DFT results

CaCo12B6 (space group R-3m), no spin | DFT-r2SCAN | calculated band gap: 0.00 eV
tetragonal BrH4P (space group P4/nmm) | r2SCAN+rVV10 | calculated band gap: 4.59 eV
monoclinic Li2S3Sn (space group C2/c) | DFT-HSE06 | calculated band gap: 2.32 eV [measured: band gap = 2.38 eV]
y-O7Si2Y2 | DFT-HSE06 | calculated band gap: 7.09 eV
tetragonal Mg2P4SiSn (space group I-4) | GW (G0W0 from HSE06) | calculated band gap: 2.77 eV
cubic Na3PSe4 | r2SCAN+rVV10 | calculated band gap: 1.44 eV
trigonal AlCNSi (space group P3m1) | GW (G0W0 from HSE06) | calculated band gap: 5.18 eV
trigonal BaO2Zn (space group P3121) | DFT-HSE06 | calculated band gap: 3.98 eV
cubic AgF6P (space group Fm-3m) | DFT-HSE06 | calculated band gap: 5.42 eV
monoclinic CCs2FKO3 (space group C2) | DFT-HSE06 | calculated band gap: 5.36 eV
Al4SiC4 (space group P63mc) | DFT-HSE06 | calculated band gap: 1.93 eV [measured: band gap = 2.5 eV (hexagonal wurtzite-type Al4SiC4, phase modulated spectroscopic ellipsometry)]
cubic AlSbTa6 (space group Pm-3) | DFT-r2SCAN | calculated band gap: 0.00 eV